Computed values

vdW-DF-cx run on Ta4WN4Cl4 (P3m1, trigonal), 4 GPa finished: density of states within about 0.4 eV of the Fermi level = 0.463 states/eV per atom
r2SCAN run on Ag2CO3 (P2_1/m, monoclinic), [010] axis strained uniaxially by -1.6% finished: volume = 12.5 Å³/atom; vs experiment: unstrained Ag2CO3 (P21/m): volume 12.57 Å³/atom (diffraction)